First-principles data

Formula  Space group  System  Theory  V/N [Å³/atom]  measured
C4H6N2Te4  No. 2  at 1 gigapascals  PET-MAD-S 1.6+D3(BJ) (machine-learned potential)  15.0  -
Au3Cu  No. 194  -  EAM (force field)  15.3  Au3Cu (Pm-3m): volume 17.07 Å³/atom (diffraction)
YHgSTe  R-3m  -  r2SCAN+rVV10  27.9  -
NiSe2 (nickel diselenide)  No. 186  -  r2SCAN+D3(BJ)  18.5  NiSe2 (Pa-3): volume 17.67 Å³/atom (diffraction)
CrFeH  Pmma  +0.75% biaxial strain in the (100) plane  GAM  7.9  -
CaSe2  C2/c  -  r2SCAN-L  25.8  -
CuPdZr2  No. 123  under uniaxial strain of +2% in the [110] direction  DFT (PBEsol)  17.5  -
C5NbZr5  No. 12  under uniaxial strain of -0.75% in the [001] direction  HSE06 hybrid DFT  13.6  -
Co5CuTi6  No. 65  -  MACE-MPA-0 (machine-learned potential)  13.4  -
AlLa4O12Y3  No. 2  ε_biax = -2.4% in the (100) plane  PET-OMAD-S (machine-learned potential)  13.9  -
FeNi2Pt  No. 123  -  rSCAN  12.3  -
Hg4SSe2Te  R3m  +1.5% biaxial strain in the (10-10) plane  SevenNet-0 (machine-learned potential)  31.6  -